Computed values

r2SCAN+rVV10 gives Y2O3 [R-3c] a volume of 14.4 Å³/atom. As measured, Y2O3 (Ia-3) has a volume of 14.87 Å³/atom (diffraction). HSE06@PBE predicts that the (100) facet of orthorhombic HInO2 [Pmn21] (11.7 Å thick film) has a calculated band gap of 3.01 eV. In experiments on HInO2 (Pmn21), the optical gap is 3.7 eV (at an unstated temperature, by diffuse reflectance, on a powder). LDA+U predicts that a sheet of chromium silicon telluride has an electron affinity of 4.83 eV. DFT (PBE) predicts that neutral hydrogen at an interstitial site in tetragonal gallium aluminum phosphide (GaAlP2) [P-4m2] (32 atoms per supercell) (remark: doubtful: the moment doesn't fit the electron count, so bands are partly filled on this k-mesh) has a net spin moment of the cell of 0.852 μB and a largest spin moment on one atom of 0.031 μB. DFT (PBE) predicts that the (11-20) facet of aluminum nitride (6.3 Å thick film) has an ionization energy of 5.84 eV. When AlN (P63mc) is measured, the ionisation energy is 9.5 eV (air-exposed epitaxial film, unchanged after sputter and anneal, synchrotron ARUPS). DFT (PBEsol) gives S substituting for N (site 1 of 3) in Hf6CN5 [P-3m1] (1 in 15) (remark: doubtful: it includes the strain energy of another functional's geometry) a substitution energy of 2.83 eV. DFT (PBEsol) gives the (11-20) facet of hexagonal titanium molybdenum nitride (TiMoN2) [P-6m2] (8.5 Å thick film) a work function of 4.09 eV. MACE-MPA-0 (machine-learned potential) predicts that the (110) facet of orthorhombic Pd-Ni compound PdNi3 [Pmmm] (4.1 Å thick film) has a surface energy of 1.58 J/m2. DFT (PBE) predicts that the (110) facet of cubic molybdenum nickel silicide (MoNiSi) [F-43m] (4.0 Å thick film) has a net moment of 0.00 μB/atom. GLLB-SC predicts that monoclinic Sn2Ge2TeS5 [P21] has a hole mass (harmonic mean over directions) of 1.266 m_e. DFT (PBEsol) predicts that monoclinic gallium lutetium scandium oxide (Ga2LuScO6) [Cm] has an energy of mixing from GaLuO3 and GaScO3 in the Cm structure of -12.23 meV/atom. MACE-MPA-0 (machine-learned potential) predicts that a neutral yttrium-on-scandium antisite defect (site 2 of 2) in trigonal yttrium scandium aluminum nitride (Y3Sc2AlN6) [P3m1] (36-atom supercell, elemental reference states) has a defect formation energy of 0.63 eV. rev-vdW-DF2 predicts that a sheet of rhombohedral GeSb2Se4 [R3m] (1 ML) (remark: doubtful) has an ionization energy of 5.05 eV. DFT (PBE) predicts that zinc-blende SnGe has a volume of 29.9 Å³/atom. DFT (PBEsol) predicts that rhombohedral Sn2CGe [R3m] has a lowest optical phonon at the zone centre (negative if imaginary) of 52.93 cm⁻¹. DFT (PBE) gives a neutral platinum-on-magnesium antisite defect (next to 4 Li, 1 Ni and 3 Pt) in rhombohedral Li-Mg-Pt-Ni compound Li2Mg4PtNi [R-3m] (32-atom supercell, elemental reference states) a defect formation energy of -0.39 eV.